* orthorhombic SSe6Zn7 (Imm2, orthorhombic), +2.4% uniaxial strain along [100]: PBEsol+D3 calculated band gap 1.47 eV
* Pd2Si (Fm-3m): r2SCAN (remark: without LO-TO splitting) top optical phonon 318 cm-1
* monoclinic As3GaIn2 (Cm, monoclinic): LAK (remark: doubtful: it includes the strain energy of another functional's geometry) energy of formation -0.43 eV/atom
* monoclinic ordered Ta0.6Nb0.4C (C2/m, monoclinic), +1.2% biaxial strain in the (010) plane: PBEsol calculated band gap 0.00 eV
* Be5CoO6 (Cm): HSEsol (remark: not the ground state) net moment 0.25 μB/atom
* GaAl3N4 (Pmm2): WC volume 10.3 Å³/atom
* ZrPb2O6 (C222): PBE density 4.178 g/cm³, mean distance to the nearest neighbour 2.007 Å, lattice constant a 6.329 Å, lattice constant b 10.99 Å, lattice constant c 6.876 Å, mean distance from the Pb site to its 4 nearest neighbours 2.073 Å
* tetragonal CoNi2Si6 (I4/mmm, tetragonal), at 6 GPa: LAK density of states within about 0.2 eV of the Fermi level 0.116 states/eV per atom
* NaSrIn3P4 (P-43m), +2% biaxial strain in the (001) plane: HSE06 calculated smallest direct gap 0.798 eV
* Au2HgSiTe4 (I-42m): r2SCAN density 7.605 g/cm³, mean distance to the nearest neighbour 2.644 Å, lattice constant a 6.353 Å, lattice constant c 12.26 Å, mean distance from the Au site to its 4 nearest neighbours 2.721 Å
* GaAlN2 (P3m1), -1% biaxial strain in the (0001) plane: PBEsol volume 10.8 Å³/atom
* C (Fd-3m): r2SCAN mean electronic relative permittivity 5.779, long-wavelength refractive index (mean over directions) 2.404, birefringence (extraordinary less ordinary index) 0.000; vs measured: electronic permittivity = 5.7 (diamond, from n squared), refractive index = 2.42 (diamond, average index); C (graphite, P63/mmc): size of the birefringence = 0.5 (single crystal)
* orthorhombic CaCo2O4 (Pnma, orthorhombic): PBEsol volume 9.2 Å³/atom
* CuPt-ordered Ga2PAs (R3m): PET-OMAD-S+D3(BJ) (machine-learned potential) volume 20.7 Å³/atom
* rhombohedral Cd2SeTe3Zn2 (R3m, rhombohedral), -1.2% biaxial strain in the (0001) plane: MACE-MPA-0 (machine-learned potential) volume 31.0 Å³/atom
* rock salt TeY (Fm-3m, cubic): PET-MAD-S 1.6 (machine-learned potential) shear modulus (Hill average) 16.85 GPa, Young's modulus (Hill average) 46.30 GPa, elastic constant C11 147.7 GPa, elastic constant C12 17.99 GPa, elastic constant C44 3.51 GPa
* trigonal Ag9Al2Ni (P-3m1, trigonal), at 2.5 GPa: PBEsol density of states within about 0.4 eV of the Fermi level 0.399 states/eV per atom
* SnSb (Pmna): PBE calculated band gap 0.00 eV; vs measured: SnSb (alloy, R-3m): band gap = 0 eV (metallic, no gap)
* trigonal CrF4O2V (P31, trigonal): r2SCAN net moment 0.38 μB/atom
* cubic Co3Ir4O12Sr (Im-3, cubic): r2SCAN calculated gap between filled and empty bands at the mesh's k-points, which can be wider than the band gap (0 if under 0.1 eV) 0.00 eV
* orthorhombic CoMnNiPt (Imma, orthorhombic): PBEsol volume 12.1 Å³/atom
* orthorhombic BiCl2CuS (Cmcm, orthorhombic): HSE06 calculated band gap 1.66 eV; vs measured: band gap = 1.44 eV (polycrystal, optical transmission)
* trigonal ordered Sn0.75Si0.25 (P3m1, trigonal), -1.5% uniaxial strain along [0001]: PBEsol mean transverse strain 0.308 %
* tetragonal C2Ca3Ge2Hf3 (P-4m2, tetragonal): r2SCAN density 6.996 g/cm³, mean distance to the nearest neighbour 2.451 Å, lattice constant a 4.606 Å, lattice constant c 9.231 Å, mean distance from the Ge site to its 12 nearest neighbours 3.260 Å
* B2 AgZn, -2% biaxial strain in the (001) plane: r2SCAN volume 15.4 Å³/atom; vs measured: unstrained AgZn (Pm-3m): volume = 15.72 Å³/atom (diffraction)
* hexagonal MoSe4Sn (P-6m2, hexagonal): r2SCAN density of states within about 0.2 eV of the Fermi level 0.230 states/eV per atom
* wurtzite BeS (P63mc, hexagonal): PBEsol bulk modulus 97 GPa; vs measured: BeS (F-43m): bulk modulus = 105 GPa
* BiIO, 2D slab, +3% uniaxial strain along a shortest lattice vector: LDA ionization energy 6.36 eV
* tetragonal AlRhRuTa (P4mm, tetragonal): PBEsol density of states within about 0.2 eV of the Fermi level 0.578 states/eV per atom, mean Fermi velocity 4.289 10⁵ m/s, shear modulus (Hill average) 94.03 GPa, Young's modulus (Hill average) 248.9 GPa, elastic constant C11 351.0 GPa, elastic constant C12 151.7 GPa
* monoclinic CuIn2Ni (C2/m, monoclinic): LDA (remark: doubtful: it includes the strain energy of another functional's geometry) energy of formation -0.15 eV/atom
* Ge4STe3 (Pm), +1.5% biaxial strain in the (010) plane: r2SCAN+rVV10 lattice constant a 4.375 Å, lattice constant b 4.052 Å, lattice constant c 12.08 Å, density 5.496 g/cm³, mean distance to the nearest neighbour 2.681 Å, shortest distance from S to its first shell of neighbours 2.453 Å
* cubic GaIn2K (F-43m, cubic): PBEsol bulk modulus 31 GPa